Crystal; Space group; System; Theory; Remark; Highest Γ-point phonon frequency [1/cm]; observed
Ga4InPAs4; R3m; -; DFT (PBEsol); without LO-TO splitting; 328; -
scandium copper nickel boride ScCu2NiB; P4/mmm; -; SevenNet-0 (machine-learned potential); without LO-TO splitting; 570; -
Cr-In compound CrIn4; Im-3m; -; HSE06 hybrid DFT; without LO-TO splitting; 267; -
ScHfTi2N4; P2/m; -; SevenNet-l3i5 (machine-learned potential); without LO-TO splitting; 567; -
L12 PtPd3; Pm-3m; -1% biaxial strain in the (001) plane; HSE06 hybrid DFT; without LO-TO splitting; 223; -
scandium tin oxide Sc6Sn2O; Fm-3m; -; SevenNet-0 (machine-learned potential); without LO-TO splitting; 224; -
wurtzite CdS; P63mc; -; PET-MAD-S 1.6 (machine-learned potential); without LO-TO splitting; 301; CdS (F-43m): highest zone-centre phonon = 246 cm⁻¹ (film, 4.1 nm, 100 K, in situ resonant Raman)
strontium gallium aluminum sulfide SrGaAlS4; P4/nbm; -; DFT (PBEsol); without LO-TO splitting; 479; -
ordered GaP0.75As0.25; Amm2; -; DFT (PBEsol); without LO-TO splitting; 356; -
ZnSiAs2; R3m; 6 GPa; DFT (PBEsol); without LO-TO splitting; 455; -
Nb-Ta compound Nb2Ta; C2/m; +1.5% strain along [100], no Poisson relaxation; HSE06 hybrid DFT; without LO-TO splitting; 188; -
Hf3Si3N8; R-3m; -; HISS+SOC; without LO-TO splitting; 961; -
Zn3HgMgS3Te2; Cm; -; DFT (PBEsol); without LO-TO splitting; 340; -
CuCN; R3m; -; HSE06+D3; without LO-TO splitting; 2305; -
TiSi2C3; P63mc; -; SOGGA11; without LO-TO splitting; 869; -
Al2GaB2Sb5; Imm2; -; r2SCAN meta-GGA; without LO-TO splitting; 522; -
barium zirconium titanium nitride Ba2ZrTiN4; P4mm; +1.2% (001) biaxial strain; HSE06 hybrid DFT; without LO-TO splitting; 816; -
antiperovskite AlY3C; -; -; HSE06 hybrid DFT; "doubtful: differences from other cells or methods may come from unequal k-meshes, smearings or other settings; without LO-TO splitting"; 350; -
ordered RbCl0.25Br0.75; Pm-3m; +2.4% strain along [110], no Poisson relaxation; r2SCAN meta-GGA; without LO-TO splitting; 99; -
lithium barium titanium oxide Li2BaTiO4; I-42m; +1.5% strain along [001], no Poisson relaxation; DFT (PBEsol); without LO-TO splitting; 711; -
CsCdP; P-6m2; -; r2SCAN meta-GGA; without LO-TO splitting; 264; -
zinc indium bismuth telluride ZnIn3BiTe4; P1; -; PET-OMat-S+D3(BJ) (machine-learned potential); without LO-TO splitting; 186; -
indium mercury bismuth antimonide InHgBi2Sb2; Pm; -; PET-OMat-S (machine-learned potential); without LO-TO splitting; 126; -
gallium aluminum nitride Ga5AlN6; P3m1; -; DFT (PBEsol); without LO-TO splitting; 772; -
In2BiSbTe6; Pm; -; r2SCAN+rVV10; without LO-TO splitting; 162; -
Zr3GaC; Pm-3m; -; PET-MAD-S 1.6 (machine-learned potential); without LO-TO splitting; 605; -
cesium scandium sulfide CsScS2; R-3m; -; vdW-DF2; without LO-TO splitting; 295; -
Ta-Au compound TaAu5; C2/m; +1.5% (001) biaxial strain; r2SCAN meta-GGA; without LO-TO splitting; 153; -
Ru-Cu-Al compound RuCuAl4; P4/mcc; -; r2SCAN meta-GGA; "doubtful; without LO-TO splitting"; 412; -
Nb4Mn; I4/m; -; r2SCAN meta-GGA; without LO-TO splitting; 254; -
K2ZnSnSeTe3; Cm; -; r2SCAN meta-GGA; without LO-TO splitting; 212; -
AlIn4PAs4; R3m; -; PBEsol0; without LO-TO splitting; 373; -